[PBE] orthorhombic BaO3Ti: magnetic moment per atom = 0.0 Bohr magnetons per atom
[r2SCAN+rVV10] monoclinic Se5SnY2 (C2/c): magnetic moment per atom = 0.0 Bohr magnetons per atom
[r2SCAN+U] orthorhombic LiMgO4V (Cmcm): magnetic moment per atom = 0.0 Bohr magnetons per atom
[r2SCAN+rVV10] rhombohedral LiTe2Y (R-3m): magnetic moment per atom = 0.0 Bohr magnetons per atom
[r2SCAN+U] monoclinic Ca2FeO6Re (P21/c): magnetic moment per atom = 0.3 Bohr magnetons per atom [measured: saturation moment per atom = 0.312 μB (polycrystal, 4 K, extraction magnetometry at 30 T)]
[r2SCAN] orthorhombic GdGeRe4Si (Amm2): magnetic moment per atom = 0.0 Bohr magnetons per atom
[PBE] orthorhombic GeMgSe4Sr (Ama2): magnetic moment per atom = 0.0 Bohr magnetons per atom
[PBE] YSc5Ni2 (Amm2): magnetic moment per atom = 0.0 Bohr magnetons per atom
[r2SCAN+rVV10] tetragonal AsMn4RbS3 (I4mm): magnetic moment per atom = 0.0 Bohr magnetons per atom
[r2SCAN+D4] monoclinic H2S2 (P21): magnetic moment per atom = 0.0 Bohr magnetons per atom
[r2SCAN] tetragonal InIr2La2 (P4/mbm): magnetic moment per atom = 0.0 Bohr magnetons per atom
[PBE] cubic BH4Rb (F-43m): magnetic moment per atom = 0.0 Bohr magnetons per atom